compound & space group & system & expt. & theory & result \\
\hline
fcc Pt & - & at 5 GPa & Pt (Fm-3m) at ambient pressure: C11 348.7 GPa (single crystal, 300 K, inelastic X-ray scattering), C12 250.7 GPa (single crystal, 300 K); Pt (fcc, Fm-3m) at ambient pressure: shear modulus 61 GPa, Young's modulus 168 GPa, C44 76.5 GPa, Poisson's ratio 0.396 (298 K, annealed) & PET-OMAD-S (machine-learned potential) & shear modulus (Hill average) 46.44 GPa; Young's modulus (Hill average) 132.3 GPa; elastic constant C11 328.9 GPa; elastic constant C12 273.6 GPa; elastic constant C44 65.71 GPa; Poisson's ratio (Hill average) 0.424 \\
Sr$_{2}$PdO$_{3}$ & #71 & - & - & PBEsol & shear modulus (Hill average) 62.86 GPa; Young's modulus (Hill average) 158.5 GPa; Poisson's ratio (Hill average) 0.261; longitudinal speed of sound in a polycrystal 5.616 km/s; transverse speed of sound in a polycrystal 3.194 km/s \\
Sr$_{2}$Si & #62 & - & - & PET-OMAD-S (machine-learned potential) & shear modulus (Hill average) 21.40 GPa; Young's modulus (Hill average) 51.55 GPa; Poisson's ratio (Hill average) 0.205; longitudinal speed of sound in a polycrystal 4.043 km/s; transverse speed of sound in a polycrystal 2.463 km/s; elastic Debye temperature 255.4 K \\
B1 RbBr & - & - & shear modulus 6.46 GPa (rock salt, single crystal, 295 K, Hill average of single-crystal constants, ultrasonic pulse), Young's modulus 16.71 GPa (NaCl structure, polycrystal, 298 K, Voigt-Reuss-Hill average of single-crystal constants, from single-crystal elastic constants), C11 38.6 GPa (at 4.2 K, on a single crystal), C12 4.95 GPa (NaCl structure, single crystal, 298 K, adiabatic, ultrasonic), C44 3.76 GPa (300 K) & PBE & shear modulus (Hill average) 6.34 GPa; Young's modulus (Hill average) 16.15 GPa; elastic constant C11 27.20 GPa; elastic constant C12 4.28 GPa; elastic constant C44 4.17 GPa \\
TaSiC2 & R3m & - & - & PET-OMAD-S (machine-learned potential) & shear modulus (Hill average) 88.59 GPa; Young's modulus (Hill average) 232.3 GPa; elastic constant C11 362.6 GPa; elastic constant C12 113.8 GPa; elastic constant C13 127.9 GPa; elastic constant C33 384.8 GPa \\
hexagonal La2O3 & P-3m1 & at 2 GPa & - & PBEsol & shear modulus (Hill average) 47.33 GPa; Young's modulus (Hill average) 126.8 GPa; elastic constant C11 228.3 GPa; elastic constant C12 139.9 GPa; elastic constant C13 94.67 GPa \\
RuB2 & Fddd & - & RuB2 (Pmmn): Young's modulus 366 GPa (polycrystal, nanoindentation); RuB2 (orthorhombic layered, puckered boron honeycomb, Pmmn): Debye temperature 720 K (calorimetric, low-temperature heat capacity) & PET-OMAD-S (machine-learned potential) & shear modulus (Hill average) 179.6 GPa; Young's modulus (Hill average) 447.3 GPa; Poisson's ratio (Hill average) 0.246; longitudinal speed of sound in a polycrystal 8.284 km/s; transverse speed of sound in a polycrystal 4.811 km/s; elastic Debye temperature 771.2 K \\
InAlN2 & R3m & -1% biaxial strain in the (0001) plane & - & PBEsol & shear modulus (Hill average) 74.97 GPa; Young's modulus (Hill average) 196.4 GPa; elastic constant C11 290.4 GPa; elastic constant C12 113.8 GPa; elastic constant C13 94.97 GPa \\
ordered Sc$_{0.5}$Ga$_{0.5}$N & #156 & with the lattice vectors of ScInN$_{2}$ & - & PET-OMAD-S (machine-learned potential) & shear modulus (Hill average) 55.61 GPa; Young's modulus (Hill average) 135.5 GPa; elastic constant C11 158.8 GPa; elastic constant C12 40.95 GPa; elastic constant C13 44.81 GPa; elastic constant C33 144.1 GPa \\
Hg2STe & P3m1 & - & - & PBEsol & shear modulus (Hill average) 12.64 GPa; Young's modulus (Hill average) 34.84 GPa; elastic constant C11 63.97 GPa; elastic constant C12 41.03 GPa; elastic constant C13 34.17 GPa; elastic constant C33 82.45 GPa \\
ordered YSb$_{0.5}$P$_{0.5}$ & #123 & - & - & PET-OMAD-S (machine-learned potential) & shear modulus (Hill average) 43.60 GPa; Young's modulus (Hill average) 109.5 GPa; highest zone-centre vibration of the computed cell 216.3 cm⁻¹; energy of mixing from YSb and YP in the Fm-3m structure 108.7 meV/atom; Poisson's ratio (Hill average) 0.255; longitudinal speed of sound in a polycrystal 4.964 km/s \\
LiNi$_{2}$Si & #225 & - & - & PET-OMat-S (machine-learned potential) & shear modulus (Hill average) 58.43 GPa; Young's modulus (Hill average) 155.6 GPa; elastic constant C11 182.2 GPa; elastic constant C12 140.0 GPa; elastic constant C44 112.1 GPa; Poisson's ratio (Hill average) 0.332 \\
Na2ClF & P4/mmm & - & - & PBEsol & shear modulus (Hill average) 19.19 GPa; Young's modulus (Hill average) 47.87 GPa; highest zone-centre vibration of the computed cell 294.6 cm⁻¹; Poisson's ratio (Hill average) 0.247; longitudinal speed of sound in a polycrystal 4.975 km/s; transverse speed of sound in a polycrystal 2.882 km/s \\
Rb$_{6}$TeSe$_{2}$ & #71 & - & - & PBEsol & shear modulus (Hill average) 6.46 GPa; Young's modulus (Hill average) 16.87 GPa; highest zone-centre vibration of the computed cell 100.2 cm⁻¹; energy of mixing from Rb2Se and Rb2Te in the Fm-3m structure 5.199 meV/atom; Poisson's ratio (Hill average) 0.305; longitudinal speed of sound in a polycrystal 2.640 km/s \\
ScNi & #221 & - & - & PET-OMAD-S (machine-learned potential) & shear modulus (Hill average) 46.70 GPa; Young's modulus (Hill average) 122.8 GPa; elastic constant C11 160.4 GPa; elastic constant C12 85.93 GPa; elastic constant C44 54.32 GPa; Poisson's ratio (Hill average) 0.315 \\
ordered YSc$_{0.5}$In$_{0.5}$N$_{2}$ & #166 & - & - & PET-MAD-S 1.6 (machine-learned potential) & shear modulus (Hill average) 104.6 GPa; Young's modulus (Hill average) 259.8 GPa; elastic constant C11 326.8 GPa; elastic constant C12 93.62 GPa; elastic constant C13 82.02 GPa; elastic constant C33 336.5 GPa \\